Task: estimate the r2SCAN meta-GGA result for a (100) surface slab of NbSiAs (t ≈ 10 Å, outermost As atoms replaced with Sn).
Answer: density of states within about 0.2 eV of the Fermi level 0.459 states/eV per atom

Task: estimate the PBE+D3(BJ) result for Sb on the W site in NbWS2Se2 (No. 187) (Sb doping level: 11.1%).
Answer: density of states within about 0.4 eV of the Fermi level 0.447 states/eV per atom

Q: What does r2SCAN meta-GGA give for the (110) surface of bcc In (13.4-Å-thick slab) (remark: doubtful)?
A: The density of states within about 0.2 eV of the Fermi level is 0.503 states/eV per atom.

Task: estimate the DFT (PBEsol) result for the (11-20) surface of Al2NP (No. 156) (7.0-Å-thick slab) (remark: doubtful: it includes the strain energy of another functional's geometry).
Answer: surface energy 0.48 J/m2

Task: estimate the AM05 result for ZrGeSi (No. 22).
Answer: density of states within about 0.4 eV of the Fermi level 0.351 states/eV per atom

Q: What does r2SCAN meta-GGA give for CrFeAl2 (P4/mmm)?
A: The density of states within about 0.4 eV of the Fermi level is 0.468 states/eV per atom and the largest spin moment on one atom is 3.263 μB.

Q: What does SCAN give for the (010) surface of orthorhombic AgInS2 (12.3-Å-thick slab) (remark: doubtful: it includes the strain energy of another functional's geometry)?
A: The surface energy is 0.42 J/m2.

Q: What does PBE+D3(BJ) give for a 2D sheet of BiSbSe2Te (No. 160) (3L)?
A: The cleavage energy is 0.43 J/m2.

Q: What does DFT (PBE) give for a sheet of Ti2Se3S?
A: The calculated band gap is 0.49 eV.

Q: What does DFT (PBEsol) give for a neutral Ge vacancy (site 2 of 5) in SiGe5N8 (Pm) (28-atom cell)?
A: The mean outward shift of the defect site's first shell of neighbours is 0.010 Å and the largest shift of a host atom is 0.216 Å.

Task: estimate the PBE+D3(BJ) result for a sheet of HfSSe (Cm) (1 layer).
Answer: ionization potential 5.70 eV

Q: What does SevenNet-0 (machine-learned potential) give for NaLiTaNbO6 (No. 146)?
A: The elastic Debye temperature is 432.6 K.

Task: estimate the rev-vdW-DF2 result for a 2D sheet of PtZnO2 (No. 129) (layer number N = 1).
Answer: electron affinity 5.19 eV

Q: What does DFT (PBE) give for InAl3AsPSb2 (No. 25)?
A: The Vickers hardness (empirical estimate) is 4.745 GPa, the longitudinal speed of sound in a polycrystal is 4.853 km/s, the transverse speed of sound in a polycrystal is 2.756 km/s and the elastic Debye temperature is 302.8 K.

Q: What does SevenNet-0 (machine-learned potential) give for the neutral Ge vacancy in ZnGeO3 ilmenite (vs. pure elements, 40 atoms/cell)?
A: The formation energy is 9.71 eV.

Q: What does PET-OMat-S (machine-learned potential) give for Pt3LiPd (No. 10)?
A: The shear modulus (Hill average) is 69.70 GPa, the Young's modulus (Hill average) is 184.5 GPa, the highest zone-centre vibration of the computed cell is 369.9 cm⁻¹ and the energy of mixing from Pt3Pd2 and Pt3Li2 in the R-3m structure is -63.07 meV/atom.

Task: estimate the rSCAN result for neutral antisite C on the Si sublattice (site 4 of 4) in Si6CGe5 (No. 25) (supercell of 48 atoms).
Answer: calculated gap between filled and empty levels 0.023 eV

Q: What does r2SCAN0 give for neutral antisite S on the Pb sublattice (next to 6 S) in Pb3Sn3S5Se (No. 8) (supercell of 36 atoms) (remark: doubtful)?
A: The calculated widest gap near the Fermi level is 0.625 eV and the calculated gap between filled and empty levels is 0.625 eV.

Q: What does r2SCAN+rVV10 give for Se (No. 152)?
A: The calculated band gap is 0.65 eV.
As measured, Se (P3121) has a band gap of 1.8 eV (hexagonal selenium, quoted experimental value).

Q: What does DFT (PBEsol) give for the (110) surface of B2 HfCo (No. 221) (4.4-Å-thick slab)?
A: The mean distance to the nearest neighbour is 2.469 Å, the distance between the film's outermost nuclei is 2.234 Å and the shortest distance between two atoms is 2.469 Å.

Q: What does PBE+D3(BJ) give for a 2D sheet of ordered In0.5Ga0.5S (No. 160) (3L) (remark: doubtful)?
A: The ionization potential is 6.26 eV.

Q: What does r2SCAN meta-GGA give for the neutral O vacancy in cubic spinel CdIn2O4 (vs. pure elements, 28 atoms/cell) (remark: doubtful: it includes the strain energy of another functional's geometry)?
A: The formation energy is 4.17 eV.

Q: What does r2SCAN meta-GGA give for the (100) surface of La2Ni2In (No. 127) (7.5-Å-thick slab)?
A: The work function is 2.57 eV.

Task: estimate the r2SCAN meta-GGA result for the (0001) surface of Lu2O3 (No. 164) (11.3-Å-thick slab).
Answer: electron affinity 2.25 eV
In experiments on Lu2O3 (Ia-3), the electron affinity is 2 eV.

Q: What does MACE-MPA-0 (machine-learned potential) give for Zn on the Ag site in LaAgPbSb (No. 129) (substitution level 1/8)?
A: The substitution energy is -0.12 eV.

Q: What does revPBE give for Ga3As2Sb (No. 44)?
A: The volume is 26.4 Å³/atom.

Q: What does DFT (PBE) give for the (100) surface of TiBrCl (No. 129) (6.9-Å-thick slab)?
A: The ionization potential is 4.07 eV.

Q: What does r2SCAN+D3(BJ) give for a 2D sheet of Sb2SeTe2 (No. 160) (2L)?
A: The mean distance to the nearest neighbour is 2.949 Å, the height between the outermost atoms is 17.34 Å and the mean spacing of the layers is 10.10 Å.

Q: What does MACE-MPA-0 (machine-learned potential) give for Sn4SiGe3O16 (No. 71)?
A: The shear modulus (Hill average) is 108.6 GPa, the Young's modulus (Hill average) is 275.0 GPa, the highest zone-centre vibration of the computed cell is 757.0 cm⁻¹ and the energy of mixing from SnGeO4 and SnSiO4 in the Cmmm structure is 1.669 meV/atom.

Q: What does DFT (PBEsol) give for the (010) surface of orthorhombic PtSi (5.4-Å-thick slab)?
A: The surface energy is 1.70 J/m2.

Task: estimate the DFT-LDA result for a 2D sheet of Si2Ge2H.
Answer: ionization potential 3.97 eV

Q: What does PBE+D3(BJ) give for a 2D sheet of Hf3S4Se2 (No. 12) (layer number N = 1)?
A: The mean distance to the nearest neighbour is 2.562 Å, the height between the outermost atoms is 3.307 Å, the lattice constant a is 3.651 Å and the lattice constant b is 18.93 Å.